DFT results

At the r2SCAN level, TiPt5 (Cmmm) (remark: without LO-TO splitting) shows an ω_max(Γ) of 226 1/cm.
According to HSE06+BSE, Sr3Sc2O5S (#123) (+0.75% biaxial strain in the (001) plane) has a real part of the complex refractive index at 589 nm with excitonic effects of 2.269.
At the PET-MAD-S 1.6 (machine-learned potential) level, GaN (#136) (at 4 GPa) shows a volume per atom of 12 Å^3/atom. In experiments on GaN (P63mc) at ambient pressure, the volume is 11.52 Å³/atom (diffraction).
According to r2SCAN, CaAg4Sb2 (R-3m) has a bulk modulus B of 60 GPa.